DFT results

## cubic WNi3 [Pm-3n]
LAK results
N(E) within ~0.2 eV of EF: 0.242 states/eV per atom

## trigonal In4Al2PSb5 [P3m1], (0001)-plane biaxial strain: +3%
PBEsol results
cell volume per atom: 32.5 A^3/atom

## Ni2GaZn [P63/mmc]
PBEsol results
N(E) within ~0.2 eV of EF: 0.538 states/eV per atom
shear modulus (VRH average): 56.01 GPa
Young's modulus E in the Hill approximation: 149.4 GPa
c11: 256.7 GPa
c12: 123.5 GPa
c13: 80.23 GPa

## tetragonal MgCoO2 [P4/mmm]
PBEsol results
remark: not the ground state
bulk modulus B: 165 GPa

## orthorhombic CaCu2 [Imma]
r2SCAN results
elastic-constant Debye temperature TD: 297.0 K

## cubic Ca2PdAu [Fm-3m], (110)-plane biaxial strain: -0.5%
r2SCAN results
remark: without LO-TO splitting
ω_max(Γ): 216 cm-1

## rhombohedral Lu2CCl2 [R-3m], P = 1.5 GPa
r²SCAN+D3(BJ) results
computed bandgap energy: 1.15 eV

## PdPb2 [I4/mcm], on the lattice of PdIn2
PBEsol results
frequency of the lowest Γ-point optical mode (negative values denote imaginary frequencies): 69.91 cm-1

## CuAu-ordered GaAlAs2 [P-4m2], -1.5% biaxial strain in the (100) plane
r2SCAN results
frequency of the lowest Γ-point optical mode (negative values denote imaginary frequencies): 87.96 cm-1
direction-averaged lattice contribution to the thermal conductivity at 300 K: 46.29 W/(m·K)
lattice contribution to the thermal conductivity normal to the c axis at 300 K: 48.36 W/(m·K)
c-axis component of the lattice thermal conductivity tensor at 300 K: 42.15 W/(m·K)
directionally averaged lattice thermal conductivity at 300 K without isotope scattering: 47.13 W/(m·K)
lab value: unstrained Al0.5Ga0.5As (alloy, F-43m): thermal conductivity = 11 W/(m K) (alloy)

## orthorhombic Rh2CuZn3 [Cmmm], same cell size and shape as Rh2AgZn3
PBEsol results
N(E) within ~0.2 eV of EF: 0.196 states/eV per atom

## cubic GaNbO4 (gallium niobate) [F-43m]
HSE06 results
ν (Hill average): 0.409
longitudinal acoustic velocity (polycrystalline average): 6.947 km/s
speed of sound (shear waves, polycrystal): 2.722 km/s
elastic-constant Debye temperature TD: 314.9 K

## Sr3SiO [Imma]
LDA results
formation energy: -1.67 eV per atom

## cubic Sc4NO3 [Pm-3m]
WC results
N(E) within ~0.2 eV of EF: 0.323 states/eV per atom

## TiGeO4 [Cmmm], at 5 GPa
LDA results
computed bandgap energy: 1.25 eV

## cubic ZnMgPtSb [F-43m]
PET-OMAD-S (machine-learned potential) results
remark: without LO-TO splitting
ω_max(Γ): 213 cm-1

## rhombohedral RaPdF6 [R-3m]
HLE17 results
computed minimum direct energy gap: 2.406 eV

## tetragonal BaCoNiAs2 [I-4m2]
HSE06 results
remark: doubtful: it relaxed to a cell whose proportions differ from the given one's by over 8%
cell volume per atom: 20.4 A^3/atom

## Tl2Ga2Se3Te [R3m]
optB88-vdW results
cell volume per atom: 30.0 A^3/atom

## orthorhombic YLa2Al2 [Cmmm]
HSE06 results
N(E) within ~0.2 eV of EF: 0.938 states/eV per atom

## orthorhombic ScTiCo2 [Cmmm]
r²SCAN+rVV10 results
remark: doubtful
N(E) within ~0.4 eV of EF: 0.393 states/eV per atom
spin polarization near EF: 58.46 %
highest spin magnetic moment among all atomic sites: 1.248 Bohr magnetons

## zinc-blende indium antimonide, (111)-plane biaxial strain: +4.5%
vdW-DF3-opt1 results
cell volume per atom: 37.0 A^3/atom
lab value: unstrained InSb (F-43m): volume = 33.98 Å³/atom (diffraction)

## WMo2Co2 [I4mm]
PBEsol results
cell volume per atom: 13.4 A^3/atom

## orthorhombic Al5As4Sb [Imm2]
PBEsol results
conduction-band effective mass: 0.32 m0

## CdMg2S2Se [R3m]
HSE06 results
unit cell dimension a: 4.120 Å
lattice constant c: 30.30 Å
theoretical density: 3.401 g/cm³
mean nearest-neighbour distance: 2.503 Å
shortest bond length from Mg to its first coordination sphere: 2.459 Å
largest Mg–ligand distance in the first coordination shell: 2.582 Å